First-principles data

formula & symmetry & system & measured & theory & result \\
\hline
Mg₄ZnS₃Se₂ & R3m, rhombohedral & (0001) biaxial strain, ε = +1% & - & optPBE-vdW & strain energy E_s 1.440 meV/atom; mean in-plane stress σ_∥ (positive = tensile) 1.018 GPa \\
rock-salt CaO & Fm-3m & +0.8% uniaxial strain along [110] & unstrained CaO (Fm-3m): volume = 13.94 Å³/atom (298 K, diffraction) & DFT (PBEsol) & average volume per atom 13.7 A^3/atom \\
antifluorite Li₂O & - & -0.5% uniaxial deformation along [001] & unstrained Li2O (Fm-3m): volume = 8.19 Å³/atom (diffraction) & WC & average volume per atom 8.3 A^3/atom \\
Ba₂SrBi₂ & P3̄m1, trigonal & - & - & DFT (PBEsol) & formation enthalpy -0.92 eV/atom \\
GaAl3As4 & P3m1 & - & Ga0.25Al0.75As (alloy, F-43m): band gap = 2.0 eV (300 K, indirect, Schottky barrier photoresponse) & hybrid DFT (HSE06) & calculated band-gap energy 1.90 eV \\
La₂AgCu & Fm3̄m, cubic & - & - & hybrid DFT (HSE06) & elastic modulus C44 21.54 GPa; ν_VRH 0.330; polycrystalline longitudinal sound velocity 3.328 km/s; polycrystalline shear wave velocity 1.678 km/s; Debye temperature from elastic constants 187.1 K \\
RhPdCuAl & F4̄3m, cubic & - & - & DFT (PBEsol) & formation enthalpy -0.61 eV/atom \\
V4SeS7 & R3m & - & - & HSE06+D3(BJ) & net spin moment 0.33 μ_B/atom \\